| Crystal | Symmetry | Case | experiment | Functional | Remark | Result |
|---|---|---|---|---|---|---|
| YB2 | P6/mmm | on the lattice of ScB2 | - | DFT-PBE | without LO-TO splitting | highest zone-center phonon 766 cm-1 |
| AlCu | P3m1, No. 156 | - | AlCu (C2/m): volume = 14.03 Å³/atom (diffraction) | optB86b-vdW | - | volume 13.8 Å³/atom |